Computed values

compound  symmetry  case  method  remark  computed direct gap E_g,dir [eV]  observed
cubic BaTiO3  -  -  HSE  -  3.215  band gap 3.41 eV (thermal gap from high-temperature equilibrium conductivity (above 600 C), conductivity minimum vs PO2)
MgSnN2  R3m  -  HSE03  -  0.663  MgSnN2 (alloy, Fm-3m): band gap 2.3 eV
tetragonal Ba3 O9 Sn2 Zr1  P4/mmm  -  r²SCAN  -  2.609  -
pseudobrookite-type MgTi2O5  -  at a pressure of 5 GPa  HSE  -  4.487  MgTi2O5 (pseudobrookite, Cmcm) at ambient pressure: band gap 3.4 eV
wurtzite GaP  P63mc  on the lattice of AlP  LDA (VWN)  -  1.136  GaP (P63mc): band gap 2.19 eV (nanostructure, film, 10 K, photoluminescence excitation)
alpha-PbO  P4/nmm  -  PBE0@PBE  -  3.912  smallest direct gap 2.84 eV (300 K, optical absorption)
trigonal O9 Pb2 Sn1 Zr3  P-3m1  fixed Pb2SnTi3O9 cell  HSEsol  -  2.950  -
Ta3NbO10  Pmm2  -  HSE06@PBE  -  4.317  -
cubic Ba1 Si2  P4332  -  rVV10  doubtful: the gap is so narrow that the bands may be crossed or inverted  0.057  Ba1 Si2 (Pnma): smallest direct gap 1.39 eV (film, 500 nm, 295 K, direct absorption edge from photocurrent spectrum)
S2 Se4 Sn3  -  free-standing 2D crystal, in-plane uniaxial ε = -1%, ⊥ shortest lattice translation  r²SCAN  -  1.663  -
cubic Al1 Sb1  F-43m  -3% axial strain in the [111] direction  GW (G0W0@PBE)  -  1.854  unstrained Al1 Sb1 (F-43m): smallest direct gap 2.27 eV (300 K)
cubic BaZrO3  Pm-3m  +2% biaxial strain in (111), no Poisson relaxation  GW (G0W0@PBEsol)  -  4.718  unstrained BaZrO3 (cubic perovskite, Pm-3m): smallest direct gap 4.86 eV (UV-visible transmittance)
Ga1 In3 S1 Se3  -  free-standing 2D crystal  HSE06@PBE  -  2.299  -
spinel CdAl2O4  Fd-3m  +0.8% axial strain in the [001] direction  LDA (VWN)  -  2.713  -
cubic PbTiO3  Pm-3m  at 8 GPa  HSE  -  2.671  -
trigonal ordered In0.5Ga0.5N  P3m1  -3% (11-20) biaxial strain  r²SCAN  -  0.738  In0.5Ga0.5N (alloy, wurtzite, P63mc): band gap 1.75 eV (film, 295 K, optical absorption)
Na2Mg2CS  P4mm  -  HSE06@PBE  -  1.633  -
trigonal Mg1 N2 Si1  P3m1  -  PBE+D3  -  1.472  Mg1 N2 Si1 (Pna21): smallest direct gap 6.35 eV (film, optical transmittance)
tetragonal Al2 Ca1 Hf1 O6  P4/mmm  -  LDA  -  2.852  -
orthorhombic Cl2 Sr1  Pnnm  fixed CaCl2 cell  GW (G0W0@PBE)  -  8.150  unstrained Cl2 Sr1 (Fm-3m): band gap 7.5 eV (Cl K and L2)
HfZrO4  Pmmn  +1% uniaxial strain along [010]  GGA-PBEsol  -  4.042  -
tetragonal S1 Te2 Zn3  I-4m2  -  B3LYP  -  2.188  -
orthorhombic ordered PbS0.5Se0.5  Amm2  -  HSE06@PBE  -  1.335  PbS0.5Se0.5 (alloy, Fm-3m): band gap 0.33 eV (300 K)
tetragonal Ga2 La1 O6 Y1  P4/mmm  -  TPSS  -  3.175  -
cubic Al1 La1 O6 Sn1 Ti1  F-43m  -2.4% axial strain in the [001] direction  HSE  -  3.023  -
tetragonal H1 S1  P41212  -  HSE03  -  4.654  -
B8 BaO  -  -0.8% axial strain in the [1-100] direction  HSE06@PBE  -  3.963  unstrained BaO (NaCl type, Fm-3m): smallest direct gap 3.98 eV (single crystal, 2 K, direct gap at X point)
orthorhombic ordered InP0.4As0.6  Imm2  +2% biaxial strain in (010), no Poisson relaxation  r²SCAN  -  0.159  InP0.4As0.6 (alloy, F-43m): band gap 0.79 eV (film, 77 K, photoluminescence)
ZrSiO4  P4/nbm  +4.5% shear strain between [100] and [001]  HSE06@PBE  -  5.533  -
orthorhombic Al1 B3 N3 P1  Imm2  at a pressure of 6 GPa  GGA-PBE  -  1.999  -
trigonal Cd2 Mg1 Se6 Zn3  P31m  +1.2% axial strain in the [1-100] direction  mBJ  -  2.634  -
Mo1 Se1 Te1  -  free-standing 2D crystal, in-plane uniaxial ε = +1.2%, ⊥ shortest lattice translation  GGA-PBE  -  1.132  -